First-principles data

| Formula | Symmetry | Case | Functional | Remark | Result | observed |
|---|---|---|---|---|---|---|
| Ni2MnGa | I4/mmm, #139 | (100) facet, 7.5 Å thick film | DFT-PBEsol | - | electronic density of states near the Fermi level (within about 0.2 eV) 0.742 states/eV per atom; spin polarization near EF -8.32 %; largest local magnetic moment (spin contribution) 3.649 μ_B | - |
| GaAl2N3 | P3m1, #156 | (11-20) facet, 4.7 Å thick film | PET-OMat-S+D3(BJ) (machine-learned potential) | - | surface energy σ 2.57 J m-2 | - |
| dhcp Ag | - | (10-10) facet, 7.4 Å thick film | DFT-PBEsol | - | electronic density of states near the Fermi level (within about 0.2 eV) 0.267 states/eV per atom | - |
| MnFeNi2 | I-4m2, #119 | (100) facet, 5.3 Å thick film | DFT-PBE | - | work function φ 4.44 eV | - |
| matlockite PbFCl | - | (100) facet, 8.1 Å thick film | DFT-PBEsol | - | computed band-gap energy 3.80 eV | bulk PbFCl (P4/nmm): band gap = 5.2 eV (single crystal, reflection spectroscopy) |
| AlB2-type MnB2 | P6/mmm | neutral B interstitial, 24-atom cell | DFT-PBE | - | electronic density of states near the Fermi level (within about 0.4 eV) 0.358 states/eV per atom; spin polarization near EF 5.72 %; net spin magnetisation per cell 0.832 μ_B; largest local magnetic moment (spin contribution) 2.295 μ_B | - |
| BaAu2 | P6/mmm | (11-20) surface, 7.2 Å film | DFT-PBEsol | - | mean nearest-neighbour (NN) spacing 2.940 Å; film thickness t from the outermost nuclear positions 4.703 Å; shortest interatomic contact 2.730 Å | - |
| WMoN2 | Pmm2, #25 | point defect Mo_{W}^×, cell size N_atoms = 32 | DFT-r2SCAN | - | electronic density of states near the Fermi level (within about 0.4 eV) 0.526 states/eV per atom | - |
| HfZr2CN2 | P-3m1 | - | DFT-PBE | - | electronic density of states near the Fermi level (within about 0.2 eV) 0.282 states/eV per atom | - |
| Ti2Se3Te | P3m1, #156 | - | r2SCAN+rVV10 | doubtful: it includes the strain energy of another functional's geometry | ΔEf -1.04 eV/atom | - |
| TiTa3C4 | Pmmm, #47 | point defect Sc_{Ta} (site 2 of 2), 1 of 12 replaced | PET-OMat-S (machine-learned potential) | - | substitution energy -0.61 eV | - |
| YInAl2O6 | R32, #155 | - | DFT-PBE | - | effective mass of electrons 0.35 m_0 | - |
| MnFe6 | C2/m, #12 | (100) facet, 8.7 Å thick film | DFT-PBEsol | - | work function φ 4.41 eV | - |
| WMoS3Te | P3m1, #156 | point defect Mo_{W}^×, relative to the pure elements, supercell of 24 atoms | DFT-PBE | doubtful: it includes the strain energy of another functional's geometry | defect formation energy -0.43 eV | - |
| LaCo2Ge2 | I4/mmm | (101) surface, 3.8 Å film | revPBE | - | work function φ 3.96 eV | - |
| Sn2PtSSe5 | Cm | - | PBE+D3(BJ) | - | compression modulus 36 GPa | - |
| Pt3Al | I4/mcm | neutral Pt vacancy (site 1 of 2), 32-atom cell | DFT-PBEsol | - | average outward displacement of the defect's nearest neighbors -0.047 Å; largest atomic shift in the host crystal 0.056 Å | - |
| MnFeTi4O8 | F-43m, #216 | - | DFT-PBE | doubtful: it includes the strain energy of another functional's geometry | ΔEf -2.57 eV/atom | - |
| FeB4 | Pnnm | - | DFT-PBEsol | - | ΔEf -0.23 eV/atom | - |
| MgSiO3 | - | (001) film, about 7 Å thick | WC | - | electron affinity 3.41 eV | - |
| Al3PAsSb | P3m1, #156 | point defect Se_{P}, 1 of 4 replaced | DFT (LDA) | doubtful: it includes the strain energy of another functional's geometry | substitution energy 0.36 eV | - |
| MoSSe | P63mc, #186 | two-dimensional structure, N = 2 layers | DFT (LDA) | - | hole effective mass (harmonic mean over directions) 1.061 m_0 | - |
| HfZr2S6 | C2/m | - | PBE+D3(BJ) | - | computed band-gap energy 0.69 eV | - |
| Ga2PAs | R3m, #160 | point defect As_{i}^×, relative to the pure elements, supercell of 32 atoms | DFT-PBEsol | - | defect formation energy 3.81 eV | - |